Computed values

Calculations on a Va_{Ru}⁰ center (site 2 of 2) in C14 Ru2Sc (supercell of 36 atoms) with vdW-DF-cx yield a density of states N(E) averaged over approximately E_F ± 0.4 eV of 1.061 states/eV per atom. Calculations on a 2D slab of monoclinic indium monoselenide (layer count 3) with PBE0@PBE yield an E_vac − E_VBM of 6.1 eV. With PBEsol, we obtain for a neutral Ga interstitial in GaAlP2 [P-4m2] (32-atom cell, from the pure elements) an energy of formation of 3.3 eV. With HSE06@PBE, we obtain for a Va_{Y}⁰ center in yttrium tantalate (YTaO4) [P21] (supercell of 24 atoms) (remark: doubtful) a net μ_spin per cell of 1 μB and a largest local magnetic moment (spin contribution) of 0.240 μB. Calculations on a 2D slab of Bi2STe2 with PBE yield an E_vac − E_VBM of 5.7 eV. With PBEsol, we obtain for the (001) face of HZO (HfZrO4) [P21] (thickness t = 15.6 Å) an E_vac − E_VBM of 4.5 eV. With PBEsol, we obtain for zincblende copper(II) oxide a density of states N(E) averaged over approximately E_F ± 0.4 eV of 1.046 states/eV per atom. Calculations on Ga3S4Sb [I4/mmm] with PBEsol yield a C44 of 18.05 GPa. When undoped S2ScTl (P63/mmc) is measured, the band gap is 1.51 eV (optical). With PBE, we obtain for a Sn_{Sc} center in S2ScTl [P63/mmc] (Sn doping level: 12.5%) (remark: doubtful: the moment doesn't fit the electron count, so bands are partly filled on this k-mesh) a calculated width of the largest electronic gap close to E_F of 0.396 eV and a calculated HOMO-LUMO energy gap ΔE_HL of 0.000 eV. With PBEsol, we obtain for an As2Ga2In3P3(010) slab [Imm2] (thickness t = 6.1 Å) a surface energy σ of 0.7 J/m^2. With LDA, we obtain for a Va_{Pd}⁰ center (8-fold site) in Pd5Sr [P6/mmm] (supercell of 36 atoms) an average outward breathing displacement of the defect's nearest neighbours of -0.051 Å and a largest displacement of a host atom of 0.062 Å. As measured, CdGa2Se4 (I-4) has a volume of 25.28 Å³/atom (diffraction). Calculations on defect chalcopyrite cadmium gallium selenide [I-4] with LDA yield an atomic volume of 24 Å3/atom. With PBE, we obtain for a CoRh(10-10) slab [R-3m] (thickness t = 6.1 Å) a surface energy σ of 2.2 J/m^2. Calculations on Li2NbO6Ta [R3] with PBEsol yield a G_Hill of 41.93 GPa, a modulus of elasticity (Hill average) of 108.6 GPa and an energy relative to the composition-weighted average of LiNbO3 and LiTaO3 in their R-3 forms of 0.653 meV per atom. Calculations on a BPd3(001) slab [Pnma] (thickness t = 7.2 Å) with PBEsol yield a mean nearest-neighbour distance of 2.074 Å, a film thickness (nucleus to nucleus) of 5.530 Å and a shortest interatomic distance d_min of 2.014 Å. Experimentally, the (110) surface of Mo (Im-3m) has a work function of 4.95 eV ((110) face). With r2SCAN+rVV10, we obtain for a body-centered cubic molybdenum(110) slab (thickness t = 13.4 Å) a work function Φ of 4.7 eV.